Ru$_{2}$Ga$_{2}$Ge [P$\bar{3}$m1, #164]
functional: PBEsol+DMFT
theoretical band gap: 0.00 eV

monoclinic lanthanum niobate, (010) biaxial strain, ε = +1%
functional: PBEsol
theoretical E$_{g}$ (direct): 3.805 eV
experimental value: LaNbO4 (C2/c): optical gap 4.35 eV (from a fit that allows for excitons, at an unstated temperature, by diffuse reflectance, on a powder)

Ga4Te3Se [Pm]
functional: HISS+SOC
theoretical band gap: 0.88 eV

CoCu$_{2}$In [P4/mmm, #123], cell parameters taken from PdCu$_{2}$In
functional: PBEsol
c-axis Drude plasma frequency: 2.598 eV
bulk resistivity × MFP, directional mean: 13.48 10⁻¹⁶ Ω m²
basal-plane ρλ: 11.10 10⁻¹⁶ Ω m²
(ρλ)_c: 23.61 10⁻¹⁶ Ω m²

Li2RhO2F [P-3m1]
functional: optB88-vdW
cell volume per atom: 9.5 Å^3/atom

Ca$_{2}$Ni$_{3}$As [R$\bar{3}$m, #166], cell parameters taken from Ca$_{2}$Rh$_{3}$As
functional: r²SCAN
remark: without LO-TO splitting
highest Γ-point phonon frequency: 228 cm^-1

NaLiLaScTe4 [P2/m]
functional: LDA+SOC
orientationally averaged effective hole mass (harmonic average): 0.331 m_e

La2AsTe [P4/mmm]
functional: PET-OMat-S (machine-learned potential)
G$_{VRH}$: 30.55 GPa
VRH Young's modulus: 78.50 GPa
stiffness matrix element C11: 100.1 GPa
stiffness matrix element C12: 64.28 GPa
stiffness matrix element C13: 17.26 GPa
stiffness matrix element C33: 149.5 GPa

SrPbSe$_{2}$ [P4/mmm, #123]
functional: HSE06
density ρ: 6.252 g/cc
mean nearest-neighbour distance: 3.108 Å
lattice parameter a: 4.398 Å
lattice parameter c: 6.216 Å
average Pb-site bond length (6 nearest neighbors): 3.109 Å

Bi$_{3}$AsTe$_{6}$ [R3m, #160]
functional: MACE-MPA-0+D3(BJ) (machine-learned potential)
lowest Γ-point phonon frequency excluding acoustic modes (imaginary reported as negative): 22.66 cm^-1

Cu$_{4}$Si$_{2}$Te$_{5}$S [Cm, #8]
functional: r²SCAN
density ρ: 5.552 g/cc
mean nearest-neighbour distance: 2.437 Å
lattice parameter a: 7.072 Å
b lattice parameter: 12.33 Å
lattice parameter c: 7.069 Å
β (conventional cell): 108.0 degrees

CsMgSbBr$_{6}$ [P312, #149], pressurized to 3 GPa
functional: HSE06
cell volume per atom: 33.5 Å^3/atom

FrInO$_{2}$ [I$\bar{4}$2d, #122]
functional: PBEsol
low-frequency dielectric constant: 13.7

LiCd$_{2}$GaS$_{4}$ [I$\bar{4}$2m, #121], (001) biaxial strain, ε = +3%
functional: r²SCAN
cell volume per atom: 23.1 Å^3/atom

RuPtAgAl [F$\bar{4}$3m, #216]
functional: BLYP
formation energy per atom: -0.20 eV atom⁻¹

CaLaRhNi [Amm2]
functional: sX-LDA
cell volume per atom: 21.5 Å^3/atom